{"compound": "triclinic Al6 Cu1 Ga3 N32 Ta1 V7 Zn14", "space_group": "P1", "method": "DFT-r2SCAN", "calculated VBM–CBM gap [eV]": 0.9}
{"compound": "rhombohedral La1 O6 Pb1 Rh1 Ti1", "space_group": "R3", "method": "DFT-r2SCAN", "calculated VBM–CBM gap [eV]": 1.4}
{"compound": "trigonal Mo1 S1 Se1", "space_group": "P-3m1", "method": "DD-r2SCANH with spin-orbit coupling", "calculated VBM–CBM gap [eV]": 1.2, "experimental value": "Mo1 S1 Se1 (P3m1): optical gap 1.78 eV (film, 1 layer, 0 K, photoluminescence of the neutral exciton)"}
{"compound": "orthorhombic I1 Lu1 Se1", "space_group": "Pmmn", "method": "DFT-HSE06", "calculated VBM–CBM gap [eV]": 3.2}